Computed values

1. chalcopyrite Ga₀.₅Al₀.₅N: HSE06@PBE calculated E_gap 4.24 eV
2. cadmium(II) carbonate (R3̄c), in the unit cell of ZnCO₃: DFT-PBEsol calculated E_gap 3.57 eV
3. ordered Sc₀.₅In₀.₅N (P4/mmm), external pressure of 12 GPa: DFT-HSE06 calculated E_gap 1.57 eV
4. scandium aluminum nitride (Sc₂AlN₃) (P3̄m1): revTPSS calculated E_gap 0.35 eV
5. zinc telluride, external pressure of 1.5 GPa: GW (G0W0 from PBEsol) calculated E_gap 2.39 eV [experimental value: ZnTe (cubic, F-43m) at ambient pressure: band gap = 2.26 eV (300 K)]
6. zinc blende aluminium nitride: GW (G0W0 from PBEsol) calculated E_gap 4.82 eV [experimental value: band gap = 5.34 eV (zinc blende, indirect)]
7. ordered Si₀.₅Ge₀.₅ (P6̄m2), biaxially strained by -3.6% in the (101̄0) plane: DFT-PBEsol calculated E_gap 0.00 eV [experimental value: Si0.5Ge0.5 (alloy, amorphous): optical gap = 1.45 eV (film, hydrogenated a-Si,Ge:H, about 50 at.% Ge, glow discharge, Tauc plot)]
8. half-Heusler ZrCoBi: DFT (LDA) calculated E_gap 1.02 eV
9. tetragonal platinous sulfide, external pressure of 4 GPa: PBE+SOC calculated E_gap 0.38 eV [experimental value: PtS (tetragonal, B17, P42/mmc) at ambient pressure: optical gap = 0.8 eV (polycrystal)]
10. magnesium aluminium oxide spinel: HSE06@PBE calculated E_gap 7.06 eV
11. strontium tin antimonide (SrSn₂Sb₂) (P3̄m1), in the unit cell of SrZn₂Sb₂: PBE+D3(BJ) calculated E_gap 0.00 eV
12. dinickel silicide (I4/mmm): DFT-r2SCAN calculated E_gap 0.00 eV [experimental value: Ni2Si (Pnma): band gap = 0 eV (metallic, no gap)]
13. Li2RhAl (F-43m), on the lattice of Li2RhGa: SCAN calculated E_gap 0.00 eV
14. gallium mononitride, external pressure of 12 GPa: GW (G0W0 from PBE) calculated E_gap 3.56 eV [experimental value: GaN (wurtzite, P63mc) at ambient pressure: band gap = 3.5 eV]
15. fluorite calcium difluoride, (001) biaxial strain, ε_∥ = -1.5%, ε_⊥ = 0: TPSS calculated E_gap 8.11 eV [experimental value: unstrained CaF2 (fluorite, Fm-3m): band gap = 12.2 eV (low temperature)]
16. TaMoCAs (P3m1): DFT-r2SCAN calculated E_gap 0.00 eV
17. zinc monoselenide, external pressure of 1.5 GPa: DFT-PBEsol calculated E_gap 1.34 eV [experimental value: ZnSe (F-43m) at ambient pressure: band gap = 2.7 eV (bulk)]
18. yttrium scandium gallium nitride (YScGaN₃) (P3m1), biaxially strained by -2.25% in the (0001) plane: PBEsol0 calculated E_gap 2.39 eV
19. zinc blende ZnO: DFT (LDA) calculated E_gap 0.64 eV [experimental value: band gap = 3.27 eV (zinc blende)]
20. AlB2N3 (Cmc21): HSE06@PBE calculated E_gap 6.29 eV
21. rock salt strontium monoselenide, biaxially strained by +1.5% in the (001) plane: GW (G0W0 from PBE) calculated E_gap 3.51 eV [experimental value: unstrained SrSe (NaCl type, Fm-3m): band gap = 3.81 eV (single crystal, 2 K, indirect, X conduction band to Γ valence band)]
22. 2H-carborundum (P6₃mc), biaxially strained by -0.8% in the (0001) plane: PBEsol0 calculated E_gap 3.76 eV [experimental value: unstrained SiC (2H, P63mc): band gap = 3.2 eV]
23. T2-MgAl₂C₂, (112̄0) biaxial strain, ε_∥ = +1.6%, ε_⊥ = 0: DFT-HSE06 calculated E_gap 2.47 eV
24. anatase titanium(IV) oxide: HSE03 calculated E_gap 3.37 eV [experimental value: band gap = 3.2 eV (anatase, bulk)]
25. AlAg intermetallic (P4/nmm): DFT-PBE calculated E_gap 0.00 eV
26. antifluorite disodium selenide, external pressure of 1 GPa: GW (G0W0 from PBE) calculated E_gap 3.79 eV
27. ordered In₀.₅Al₀.₅N (P3m1): GW (G0W0 from PBE) calculated E_gap 1.90 eV [experimental value: In0.5Al0.5N (alloy, wurtzite, P63mc): optical gap = 2.56 eV (film, sputtered on sapphire, degenerate n-type 10^20-10^21 cm-3, Burstein-Moss shifted)]
28. CsAu (Pm-3m), at 4.5 GPa: mBJ calculated E_gap 0.60 eV [experimental value: CsAu (Pm-3m) at ambient pressure: band gap = 2.5 eV]
29. lanthanum scandium oxide (P6̄m2), external pressure of 6 GPa: GW (G0W0 from PBE) calculated E_gap 2.94 eV [experimental value: LaScO3 (Pnma) at ambient pressure: band gap = 6.0 eV (onset of optical conductivity)]
30. KBr (Pm-3m): PBE0 calculated E_gap 5.92 eV [experimental value: KBr (phase not stated): band gap = 7.4 eV (from Wannier series limit, n=1 and 2 lines, optical exciton series)]
31. cubic strontium dichloride, biaxially strained by +2% in the (001) plane: HSE06@PBE calculated E_gap 6.43 eV [experimental value: unstrained SrCl2 (Fm-3m): band gap = 7.5 eV (Cl K and L2)]
32. CuAl2-type AgIn₂, biaxially strained by -0.5% in the (001) plane: DFT-PBEsol calculated E_gap 0.00 eV [experimental value: unstrained AgIn2 (C16, I4/mcm): band gap = 0 eV (a metal, no gap)]